DFT results

Formula & Space group & Theory & Remark & Result & experimental value \\
\hline
MnCrAsO$_6$ & P$\bar{4}$2$_1$m, tetragonal & PBE+U & - & largest atomic moment 3.11 μB; magnetisation 0.78 T; size of the spin polarisation at Fermi level 100 %; lead of parallel spins over the best other order 25 meV per magnetic atom & - \\
NaTl$_2$CrO$_4$ & Imm2, orthorhombic & r²SCAN+U & - & largest atomic moment 0.79 μB; magnetisation 0.07 T; lead of parallel spins over the best other order 0.0 meV per magnetic atom & - \\
Bi$_2$Al$_2$Cr$_2$O$_9$ & Pbam, orthorhombic & r2SCAN meta-GGA & - & largest atomic moment 2.19 μB; magnetisation 0.00 T; lead of parallel spins over the best other order -3 meV per magnetic atom & - \\
Tm$_6$InAl & Fm$\bar{3}$m, cubic & r2SCAN meta-GGA & 4f moments left out; the magnetic order is undecided & largest atomic moment 0.14 μB; magnetisation 0.07 T; size of the spin polarisation at Fermi level 11 %; lead of parallel spins over the best other order 1 meV per magnetic atom & - \\
CuMoF$_8$ & I$\bar{4}$m2, tetragonal & r²SCAN+U & - & largest atomic moment 0.75 μB; magnetisation 0.00 T; lead of parallel spins over the best other order -8.4 meV per magnetic atom & - \\
MnPb$_8$O & P4/nmm, tetragonal & r2SCAN meta-GGA & - & largest atomic moment 3.89 μB; magnetisation 0.00 T; size of the spin polarisation at Fermi level 0.0 % & - \\
La$_3$CrN$_3$ & P6$_3$/m, hexagonal & r2SCAN meta-GGA & - & largest atomic moment 1.05 μB; magnetisation 0.00 T; size of the spin polarisation at Fermi level 0.0 %; lead of parallel spins over the best other order -38 meV per magnetic atom & - \\
Fe$_3$SnC & Pm$\bar{3}$m, cubic & DFT (PBE) & - & largest atomic moment 0.79 μB; magnetisation 0.00 T; size of the spin polarisation at Fermi level 0.0 %; lead of parallel spins over the best other order -37 meV per magnetic atom & - \\
Co$_2$MnGe & Fm$\bar{3}$m, cubic & r2SCAN meta-GGA & - & largest atomic moment 3.17 μB; magnetisation 1.27 T; size of the spin polarisation at Fermi level 80 %; lead of parallel spins over the best other order 150 meV per magnetic atom & ordered moment = 3.61 μB (for Mn, spin moment, neutron scattering), saturation magnetisation = 1.307 T (bulk) \\
LiCuF$_4$ & P$\bar{3}$, trigonal & r2SCAN meta-GGA & - & largest atomic moment 1.15 μB; magnetisation 0.13 T & - \\
HfCo5 & P6/mmm & DFT (PBE) & - & largest atomic moment 1.54 μB; magnetisation 0.99 T; size of the spin polarisation at Fermi level 74 %; lead of parallel spins over the best other order 58 meV per magnetic atom & - \\
Sc$_2$MnSi$_2$ & C2/m, monoclinic & r2SCAN meta-GGA & - & largest atomic moment 3.05 μB; magnetisation 0.00 T; size of the spin polarisation at Fermi level 0.0 %; lead of parallel spins over the best other order -132 meV per magnetic atom & - \\
Cs$_2$TlFeCl$_6$ & Fm$\bar{3}$m, cubic & r²SCAN+rVV10 & - & largest atomic moment 3.95 μB; magnetisation 0.00 T; lead of parallel spins over the best other order -37.8 meV per magnetic atom & - \\
Cr$_{2}$MnSrS$_{6}$ & C2/m & DFT (PBE) & - & largest atomic moment 2.74 μB; magnetisation 0.00 T; lead of parallel spins over the best other order -27 meV per magnetic atom & - \\
TiFe$_6$Si$_3$ & R3m, rhombohedral & r2SCAN meta-GGA & the magnetic order is undecided & largest atomic moment 2.83 μB; magnetisation 0.00 T; size of the spin polarisation at Fermi level 0.0 %; lead of parallel spins over the best other order -1.8 meV per magnetic atom & - \\
copper chromium thiophosphate (CuCrP$_2$S$_6$) & Cc, monoclinic & DFT (PBE) & - & largest atomic moment 2.64 μB; magnetisation 0.00 T; lead of parallel spins over the best other order 0.0 meV per magnetic atom & - \\
SrNiSi2O6 & I4/m & r²SCAN+U & - & largest atomic moment 1.62 μB; magnetisation 0.17 T & - \\
Mn$_7$O$_8$ & Fm$\bar{3}$m, cubic & r2SCAN meta-GGA & - & largest atomic moment 4.17 μB; magnetisation 0.21 T; lead of parallel spins over the best other order -94.1 meV per magnetic atom & - \\
copper(II) hydroxyfluoride (Cu(OH)F) & Pc, monoclinic & r2SCAN meta-GGA & - & largest atomic moment 0.68 μB; magnetisation 0.00 T; lead of parallel spins over the best other order -31.5 meV per magnetic atom & - \\
L12 NbCo3 & Pm-3m & r2SCAN meta-GGA & - & largest atomic moment 0.85 μB; magnetisation 0.44 T; size of the spin polarisation at Fermi level 91 %; lead of parallel spins over the best other order 24 meV per magnetic atom & NbCo3 (C15, Fd-3m): saturation moment per atom = 0.128 μB \\
Li$_2$VTe$_2$O$_9$ & P$\bar{1}$, triclinic & r²SCAN+U & the magnetic order is undecided & largest atomic moment 0.75 μB; magnetisation 0.07 T; lead of parallel spins over the best other order -0.2 meV per magnetic atom & - \\
Cs2Cr3S4 & Fmm2 & DFT (PBE) & - & largest atomic moment 2.86 μB; magnetisation 0.00 T; lead of parallel spins over the best other order -294 meV per magnetic atom & - \\
Co$_4$Ni & R$\bar{3}$m, rhombohedral & r2SCAN meta-GGA & - & largest atomic moment 2.08 μB; magnetisation 1.81 T; size of the spin polarisation at Fermi level 70 %; lead of parallel spins over the best other order 117 meV per magnetic atom & Ni0.2Co0.8 (alloy, hcp, P63/mmc): saturation magnetisation = 1.635 T \\
vanadium(II) oxide (VO) & Cmcm, orthorhombic & r2SCAN meta-GGA & - & largest atomic moment 2.02 μB; magnetisation 0.00 T; lead of parallel spins over the best other order -529 meV per magnetic atom & - \\
Mn$_6$RhAl$_3$ & R$\bar{3}$m, rhombohedral & r2SCAN meta-GGA & - & largest atomic moment 3.68 μB; magnetisation 0.56 T; size of the spin polarisation at Fermi level 11 %; lead of parallel spins over the best other order -128 meV per magnetic atom & - \\
chromic sulfide (Cr$_2$S$_3$) & Fddd, orthorhombic & DFT (PBE) & - & largest atomic moment 2.61 μB; magnetisation 0.00 T; lead of parallel spins over the best other order -36 meV per magnetic atom & Cr2S3 (hexagonal): ordered moment = 2.1 μB (for Cr, neutron diffraction) \\
Mn(NH$_3$)$_2$Cl$_2$ & C2/m, monoclinic & r²SCAN+rVV10 & - & largest atomic moment 4.19 μB; magnetisation 0.00 T; lead of parallel spins over the best other order -9 meV per magnetic atom & - \\
NaV2HTe2 & P4/mmm & r²SCAN+rVV10 & - & largest atomic moment 1.74 μB; magnetisation 0.00 T; size of the spin polarisation at Fermi level 0.0 %; lead of parallel spins over the best other order -370.3 meV per magnetic atom & - \\
Be$_2$CoMnO$_4$ & Pc, monoclinic & r²SCAN+U & - & largest atomic moment 3.99 μB; magnetisation 0.00 T; lead of parallel spins over the best other order -92 meV per magnetic atom & - \\
NpIn$_3$ & Pm$\bar{3}$m, cubic & r2SCAN meta-GGA & - & largest atomic moment 3.84 μB; magnetisation 0.00 T; size of the spin polarisation at Fermi level 0.0 % & ordered moment = 1.5 μB (for Np, 4 K, Mössbauer spectroscopy) \\
Gd$_2$NiSi$_2$ & Amm2, orthorhombic & r2SCAN meta-GGA & - & largest atomic moment 7.23 μB; magnetisation 1.73 T; size of the spin polarisation at Fermi level 34 %; lead of parallel spins over the best other order 5 meV per magnetic atom & - \\
CrVF$_5$ & C2/c, monoclinic & PBE+U & - & largest atomic moment 3.08 μB; magnetisation 0.00 T; lead of parallel spins over the best other order -3 meV per magnetic atom & saturation moment per atom = 0.123 μB \\